Simulation summary

SOGGA11 gives tetragonal RuCaSi2 in P4/mmm (remark: without LO-TO splitting) a top zone-centre optical mode of 358 cm⁻¹.
r²SCANh gives monoclinic magnesium metavanadate in C2/m a V/N of 12.8 Å^3/atom. In the lab, MgV2O6 (C2/m) shows a volume of 11.28 Å³/atom (diffraction).
r2SCAN predicts that Ni2Cu3 in R-3m has an electronic DOS in a window of about ±0.2 eV centered on the Fermi energy of 0.597 states/eV per atom, a degree of spin polarisation around E_F of -33.41 % and a highest spin magnetic moment among all atomic sites of 0.343 μ_B.
CAM-B3LYP+SOC predicts that tetragonal Ca3BaS4 in P4/mmm has a C33 of 115.9 GPa, a C44 of 30.04 GPa, a ν (Hill average) of 0.230, a polycrystalline longitudinal elastic wave velocity v_l of 5.757 km s⁻¹, a S-wave velocity of the polycrystalline material of 3.410 km s⁻¹ and a θ_D from the mean sound velocity of 377.9 K.
HSE06 predicts that SnSiGe2 in P-4m2 (at 0.5 GPa) has a calculated smallest direct gap of 0.768 eV.
CHGNet 0.3.0 (machine-learned potential) gives orthorhombic tantalum monoboride in Cmcm a lowest ω_opt(Γ) (< 0 if imaginary) of -223.0 cm⁻¹.
r2SCAN predicts that NaCaLaF6 in P3 (-3% biaxial strain in the (0001) plane) has a static relative permittivity of 8.8.
r²SCAN+rVV10 predicts that Zn2GeO4 in Imma has a ΔE_f of -1.78 eV per atom.
r2SCAN gives tetragonal AgLi3Y2Ba2 in I4mm a calculated density of 3.845 g/cm^3, a mean NN distance of 3.269 angstrom, a unit-cell parameter a of 5.517 angstrom, a lattice constant c of 16.49 angstrom, an average distance d_avg from Ag to the 5 nearest atoms of 3.127 angstrom and an average distance d_avg from Li to the 5 nearest atoms of 3.297 angstrom.
r²SCANh gives tetragonal Cs2KBP2 in I4/mmm a V/N of 39.3 Å^3/atom.
r2SCAN gives monoclinic NiCo2Si3P6 in C2 (at 8 gigapascals) an electronic DOS in a window of about ±0.4 eV centered on the Fermi energy of 0.428 states/eV per atom.
vdW-DF-cx predicts that rhombohedral ZnMg4S3Se2 in R3m (+0.5% biaxial strain parallel to (0001)) has a V/N of 24.2 Å^3/atom.